DFT results

compound & symmetry & system & method & remark & result & experiment \\
\hline
Ga$_3$NP$_2$(1 0 0) slab & I$\bar{4}$m2 & film thickness 3.6 Å & HSEsol & - & spectral absorptance of the suspended film at a wavelength of 589 nm 0.361 %; spectral absorptance of the suspended film at a wavelength of 193 nm 10.49 % & - \\
ScGaO$_3$(0 0 1) slab & C2/c & film thickness 7.9 Å & HSE06 & - & EA 2.65 eV & - \\
Hf$_3$ZrIn$_3$ & P6$_3$/m & - & PBEsol & - & near-Fermi-level density of states (DOS, window half-width ≈ 0.4 eV) 0.719 states/eV per atom & - \\
MgSc$_6$Ir$_5$ & C2/m & Ir-site Mn (site 1 of 3), substituted fraction x = 1/10 & PBEsol & - & substitutional energy 2.49 eV & - \\
Cs$_4$Sb$_2$O$_5$ & Cm & - & HSE06 & - & cell volume per atom 28.0 Å³/atom & - \\
InGa$_4$AsSb$_4$ & Cm & - & PBEsol & - & wavenumber of the lowest-lying optical phonon at the Brillouin zone centre (negative if imaginary) 37.71 cm⁻¹ & - \\
Fe5GaGe2 & I4/mmm & - & PBEsol+DMFT & - & long-time d-shell moment in the paramagnet (maximum over sites) 2.293 Bohr magnetons; largest instantaneous d-shell magnetic moment 2.570 Bohr magnetons & - \\
Sr$_2$SnS$_3$Se & Ama2 & neutral vacant Se site, relative to the pure elements, supercell of 28 atoms & r2SCAN & - & defect formation energy 1.78 eV & - \\
HfW$_2$RuO$_8$ & Cmm2 & - & PET-OMAD-S (machine-learned potential) & - & cell volume per atom 11.3 Å³/atom & - \\
Rb$_2$TeSe$_2$(1 1 0) slab & Cmc2$_1$ & film thickness 19.0 Å & MS0 & - & ionization potential (IP) 4.13 eV & - \\
La$_2$Y$_4$Sn$_3$N$_2$ & I$\bar{4}$m2 & - & SevenNet-0 (machine-learned potential) & - & G$_{Hill}$ 18.51 GPa; Hill-averaged Young's modulus 50.40 GPa; frequency of the highest optical mode at Γ in the computed cell 446.1 cm⁻¹; ΔH$_{mix}$ relative to La$_6$Sn$_3$N$_2$ (I4/mmm) and Y$_6$Sn$_3$N$_2$ (I4/mmm) 28.11 meV/atom; VRH Poisson's ratio 0.362; polycrystalline P-wave velocity 3.856 km/s & - \\
CeTeCl & P4/nmm & - & r2SCAN & - & net spin moment 0.33 μB/atom & - \\
Ge2PtS2Te2 & C2/m & - & r2SCAN & - & electron effective mass 0.18 m_0 & - \\
NaInTiF$_6$ & P312 & F-site Cl, substituted fraction x = 1/18 & HSE06 & doubtful: two programs disagree under PBEsol & cell parameter along the c axis 5.882 Å; volume change per atom 3.967 % & - \\
LaCuIn2 & - & (001) film, about 11 Å thick (on the ordered crystal's own axes), with Cd for the outermost In & r2SCAN & - & work function 3.92 eV & - \\
1T-platinum ditelluride & - & Pt-site Ca, substituted fraction x = 1/18 & r2SCAN & doubtful & substitutional energy -1.16 eV & - \\
Fe$_9$Se$_8$ & Fm$\bar{3}$m & - & HSE06 & doubtful & largest on-site spin moment 3.286 Bohr magnetons & - \\
VPt$_3$S$_4$Se$_4$ & - & Pt-site Fe (next to 3 S and 3 Se) in a sheet, substituted fraction x = 1/9 & BLYP & doubtful & work function 5.13 eV & - \\
Hf5S7Se3 & Cm & sheet, 1 layer & HSE06+D3(BJ) & doubtful: it includes the strain energy of another functional's geometry & formation energy per atom -1.63 eV/atom & - \\
MnPtF$_6$(10$\bar{1}$0) slab & R$\bar{3}$ & film thickness 6.0 Å & HSE06 & not the ground state & EA 7.61 eV & - \\
Ga$_{12}$Sn$_3$Sb$_6$Te$_2$S & Fmm2 & - & PBEsol & - & mean interatomic distance between sulfur and its 4 nearest neighbouring atoms 2.529 Å & - \\
trigonal Pt3TeSSe4 & P3m1, trigonal & - & rev-vdW-DF2 & - & near-Fermi-level density of states (DOS, window half-width ≈ 0.4 eV) 0.265 states/eV per atom & - \\
iron indium selenide(1 0 1) slab & I$\bar{4}$2m & film thickness 5.1 Å & LDA & - & net spin moment 0.57 μB/atom & - \\
SiSTe & P2$_1$/c & - & HSE06+D3(BJ) & - & calculated band gap 2.71 eV & - \\
PtNi$_5$Al$_6$ & Pmmm & neutral vacant Al site (next to 6 Al and 8 Ni), 24 atoms/cell & HSE12s & - & near-Fermi-level density of states (DOS, window half-width ≈ 0.4 eV) 0.337 states/eV per atom & - \\
TiSi$_4$C$_5$ & Cm & C-site P (site 3 of 5), dopant: P, 6.67% & HSE06 & - & calculated maximum gap around the Fermi energy 1.946 eV; calculated electronic gap between occupied and empty levels 0.000 eV & - \\
Ba$_2$Au$_7$Bi & P$\bar{4}$m2 & - & PBEsol & - & near-Fermi-level density of states (DOS, window half-width ≈ 0.4 eV) 0.348 states/eV per atom & - \\
InRhF$_6$ & R$\bar{3}$ & - & PBEsol+DMFT & - & long-time d-shell moment in the paramagnet (maximum over sites) 0.027 Bohr magnetons; largest instantaneous d-shell magnetic moment 0.778 Bohr magnetons & - \\
chalcopyrite silver aluminum sulfide & - & neutral vacant Al site, 40 atoms/cell & r²SCAN+D4 & doubtful: the moment doesn't fit the electron count, so bands are partly filled on this k-mesh & calculated maximum gap around the Fermi energy 2.385 eV; calculated electronic gap between occupied and empty levels 0.000 eV & undoped AgAlS2 (I-42d): band gap = 3.13 eV (single crystal, room-temperature gap) \\
Ca$_2$ZnGa$_3$Al$_4$ & P$\bar{4}$m2 & neutral Al antisite on the Ga site (4-fold site), 30 atoms/cell & r2SCAN & - & mean outward NN displacement Δr around the defect 0.031 Å; maximum host-atom displacement 0.059 Å & - \\
ordered Ta$_{0.5}$Nb$_{0.5}$ & Fd$\bar{3}$m & Nb-site Ti, substituted fraction x = 1/16 & rev-vdW-DF2 & doubtful: it includes the strain energy of another functional's geometry & substitutional energy 0.08 eV & - \\
V$_2$Ir$_3$Zn & P4/mmm & - & rev-vdW-DF2 & - & near-Fermi-level density of states (DOS, window half-width ≈ 0.4 eV) 0.861 states/eV per atom & - \\